formula, symmetry, case, expt., theory, remark, result
Ba2CuCl4I2, I4/mmm, -, -, MACE-MPA-0 (machine-learned potential), -, volume 35.7 Å³ per atom
TiNbO4, I-4m2, +1.6% uniaxial strain along [110], -, DFT-LDA, -, density of states within about 0.2 eV of the Fermi level 0.673 states/eV per atom; largest spin moment on one atom 0.001 μB
ordered InAs0.5P0.5, P-4m2, -2% strain applied along the [001] axis, -, DFT (PBE), -, volume 27.8 Å³ per atom
PdHfGe, P4/nmm, -, -, rSCAN, -, density of states within about 0.2 eV of the Fermi level 0.682 states/eV per atom
ordered In0.5Ga0.25Al0.25P, R3m, under an applied pressure of 3 GPa, -, r2SCAN meta-GGA, -, change in volume -3.534 %
CuTaS3, Pnma, +1% biaxial strain in the (001) plane, -, DFT (PBEsol), -, "energy relative to the unstrained cell 1.283 meV/atom; mean in-plane stress, positive in tension 1.332 GPa"
AlGa5P6, Cm, -, -, HSE06@PBE, -, calculated smallest direct gap 2.417 eV
ordered Ga0.125Al0.875P, Pm, +2% strain applied along the [010] axis, -, DFT (PBEsol), -, lowest optical phonon at the zone centre (negative if imaginary) 91.08 cm⁻¹; mean electronic relative permittivity 8.680; long-wavelength refractive index (mean over directions) 2.946
FeNi3, Pmmn, -, "FeNi3 (Pm-3m): ordered moment 2.97 μB (for Fe, neutron diffraction)", BLYP, -, density of states within about 0.2 eV of the Fermi level 0.904 states/eV per atom; spin polarisation near the Fermi level -63.35 %; largest spin moment on one atom 2.756 μB
scandium monoselenide, P-3m1, "(0001) biaxial strain, ε = -2%", -, PBE+D3(BJ), -, strain normal to the (0001) plane 1.490 %
PtSnS2Se2, P2/m, -, -, PET-OMat-S (machine-learned potential), doubtful: it includes the strain energy of another functional's geometry, formation energy -0.38 eV per atom
fluorite-type copper dialuminide, Fm-3m, -, -, rSCAN, -, density of states within about 0.2 eV of the Fermi level 0.266 states/eV per atom; mean Fermi velocity 11.87 10⁵ m/s
HfZrO4, Pc, -1% biaxial strain in the (001) plane, -, DFT (PBEsol), -, longest distance from O to its first shell of neighbours 2.238 Å; strain normal to the (001) plane 0.685 %
B2 ZrRu, Pm-3m, +1.2% biaxial strain in the (001) plane, -, DFT-LDA, without LO-TO splitting, highest zone-center phonon 187 cm⁻¹
HfCo6Si2Ge4, P-6m2, -, -, DFT-LDA, -, density 9.289 g/cm³; mean distance to the nearest neighbour 2.379 Å; lattice constant a 4.905 Å; lattice constant c 7.540 Å; mean distance from the Hf site to its 20 nearest neighbours 2.960 Å
Al3P2As, Cc, -, -, MACE-MPA-0+D3(BJ) (machine-learned potential), -, lowest optical phonon at the zone centre (negative if imaginary) 91.93 cm⁻¹
GeSi5, P-1, fixed SnSi5 cell, -, DFT-LDA, -, calculated smallest direct gap 0.526 eV
Sr2NiMoO6, Fm-3m, at 4.5 GPa, "Sr2NiMoO6 (I4/m): ordered moment 1.88 μB (for Ni, at 20 K, by neutron diffraction, on a powder)", PBEsol+U, -, largest spin moment on one atom 1.779 μB
vanadium(IV) oxide, Fd-3m, -, VO2 (P21/c): volume 9.79 Å³/atom (diffraction), DFT (PBEsol), doubtful, volume 10.8 Å³ per atom
ordered GeTe0.75Se0.25, R3m, -, -, PET-OMat-S (machine-learned potential), -, shear modulus (Hill average) 17.72 GPa; Young's modulus (Hill average) 44.09 GPa; elastic constant C11 67.26 GPa; elastic constant C12 19.56 GPa; elastic constant C13 20.98 GPa; elastic constant C33 27.06 GPa
Co2NiPbO4, P2/m, -, -, RPBE, -, calculated band gap 0.00 eV
TiSiO4, F-43m, -, -, SevenNet-l3i5+D3(BJ) (machine-learned potential), -, formation energy -2.84 eV per atom
Au2LiSb2, I4/mmm, under an applied pressure of 2 GPa, -, PET-OMat-S (machine-learned potential), -, volume 24.1 Å³ per atom
YInN2, P3m1, -, -, DFT (PBEsol), doubtful, electron effective mass 0.18 electron masses